DFT-PBEsol gives rhombohedral Al2MgB6 (R-3m) a volume of 9 Å³/atom. DFT-PBEsol gives tetragonal ZrBaLi2O4 (I-42m) a volume of 14 Å³/atom. GFN1-xTB (tight binding) gives Ge3Si (Pmma) (+1.5% biaxial strain in the (010) plane) a volume of 24 Å³/atom. LAK predicts that full-Heusler Ru2VSi (at 7.5 GPa) (remark: not the ground state) has a volume of 13 Å³/atom. DFT (r2SCAN) predicts that monoclinic InAg (P21/m) has a volume of 21 Å³/atom. EAM (force field) gives C15 TaCo2 (Fd-3m) a volume of 13 Å³/atom. As measured, it has a volume of 12.59 Å³/atom (diffraction). DFT (r2SCAN) gives InGa3AlN5 (R3m) (-0.8% biaxial strain in the (0001) plane) a volume of 12 Å³/atom. DFT-PBEsol predicts that tetragonal ZnBeGe2N4 (I-4) (at 1.5 GPa) has a volume of 10 Å³/atom. DFT (r2SCAN) predicts that tetragonal SrB2C2 (I4/mcm) has a volume of 12 Å³/atom. rVV10 predicts that VSe2 (P63mc) has a volume of 21 Å³/atom. hybrid DFT (HSE06) predicts that orthorhombic ordered Sr0.5Ca0.5Ir2Ge2 (Cmmm) (+1.5% biaxial strain in the (001) plane) has a volume of 19 Å³/atom. DFT-PBEsol predicts that Na2CrOCl5 (Cm) has a volume of 24 Å³/atom. SevenNet-l3i5 (machine-learned potential) predicts that YNiAuZn (R3m) (+2.25% biaxial strain in the (0001) plane) has a volume of 19 Å³/atom. PET-MAD-S 1.6 (machine-learned potential) gives orthorhombic ordered Ta1.5Nb2.5Pt (Amm2) a volume of 17 Å³/atom. hybrid DFT (HSE06) gives monoclinic ScYSeS (Pm) a volume of 21 Å³/atom. PET-OMAD-S (machine-learned potential) predicts that rhombohedral ordered CdS0.75Se0.125Te0.125 (R3m) (+1% uniaxial strain along [0001]) has a volume of 26 Å³/atom.